TM run on BaPtCuZn (R3m) finished: atomic volume = 22.5 Å³/atom
r²SCAN run on Mo2WB2 (P4/mbm) finished: atomic volume = 11.4 Å³/atom
LDA run on ordered CdS0.5Se0.5 (I41/amd), -1.5% biaxial strain in the (001) plane finished: atomic volume = 20.3 Å³/atom
GGA-PBEsol run on LaCu2Ga3 (P6/mmm), +1.6% biaxial strain in the (10-10) plane finished: atomic volume = 17.2 Å³/atom
GGA-PBEsol run on IrSnTe (P21/c), -1.5% biaxial strain in the (001) plane finished: atomic volume = 21.8 Å³/atom
LDA run on lead(II) telluride (P63/mmc), -1.6% uniaxial strain along [11-20] finished: atomic volume = 33.0 Å³/atom [experiment: unstrained PbTe (Fm-3m): volume 33.90 Å³/atom (diffraction)]
PET-OMAD-S (machine-learned potential) run on ScAg5 (P-62m) finished: atomic volume = 17.2 Å³/atom
HSE06 run on AgCaScF6 (P3) finished: atomic volume = 11.9 Å³/atom